Crystal & Symmetry & System & measured & Functional & Mean atomic volume [A^3/atom] \\
\hline
Co3NiSi8 & I4/mmm & -0.75% uniaxial strain along [110] & - & PET-OMat-S (machine-learned potential) & 12.8 \\
CuInPCl & #24 & -1% biaxial strain in the (001) plane & - & DFT (PBEsol) & 22.5 \\
HgZnSTe & #160 & at 8 GPa & - & DFT (PBE) & 24.7 \\
rock-salt CaO & Fm-3m & at 3 GPa & CaO (Fm-3m) at ambient pressure: volume 13.94 Å³/atom (298 K, diffraction) & PET-OMat-S (machine-learned potential) & 13.8 \\
NbAs2 & Pa-3 & - & NbAs2 (C2/m): volume 18.01 Å³/atom (295 K, diffraction) & PET-OMat-S (machine-learned potential) & 22.2 \\
Pb$_{2}$Si$_{2}$Se$_{3}$Te$_{3}$ & #8 & - & - & DFT-LDA & 26.4 \\
LaNiBN & #129 & - & volume 13.29 Å³/atom (diffraction) & DFT (PBEsol) & 12.6 \\
AgSe & #216 & - & - & DFT (PBE) & 26.5 \\
PdNi6Cu2Sn3 & P-3m1 & at 1.5 GPa & - & PET-MAD-S 1.6 (machine-learned potential) & 13.1 \\
Ge$_{2}$InGaTe$_{5}$ & #156 & - & - & DFT-LDA & 26.9 \\
Hf$_{2}$ZrMoC$_{4}$ & #12 & - & - & DFT (PBE) & 12.0 \\
SnGeS$_{2}$Se$_{2}$ & #6 & +2.4% uniaxial strain along [001] & - & DFT-LDA & 21.7 \\
Na$_{3}$ScI$_{6}$ & #225 & - & - & DFT (PBEsol) & 39.8 \\
AgAsF$_{4}$ & #65 & - & - & DFT (PBEsol) & 15.6 \\
ScYO$_{3}$ & #155 & - & - & MACE-MPA-0 (machine-learned potential) & 13.4 \\
LaAu & #63 & -1% biaxial strain in the (001) plane & - & DFT (PBEsol) & 26.4 \\
α-cristobalite silica & #92 & - & volume 14.40 Å³/atom (338 K, diffraction) & BKS (force field) & 13.2 \\
ZrTaC & #156 & - & - & DFT (PBE) & 15.4 \\
InBSb$_{2}$ & #115 & - & - & PET-OMAD-S (machine-learned potential) & 25.2 \\
cesium silver bismuth chloride double perovskite & #225 & -3.6% biaxial strain in the (111) plane & unstrained Cs2AgBiCl6 (Fm-3m): volume 31.43 Å³/atom (293 K, diffraction) & DFT-LDA & 28.4 \\
InGaZnO$_{4}$ (IGZO) & #160 & - & - & DFT (PBE) & 12.2 \\
Er$_{4}$PrNi$_{3}$Al$_{12}$ & #166 & - & - & DFT (PBE) & 18.7 \\
Sb$_{2}$Te$_{3}$ (antimony telluride) & #166 & +1% biaxial strain in the (0001) plane & unstrained Sb2Te3 (R-3m): volume 31.24 Å³/atom (diffraction) & PBE+D3(BJ) & 31.8 \\
NaLiNb2O6 & R3 & - & - & r2SCAN meta-GGA & 11.4 \\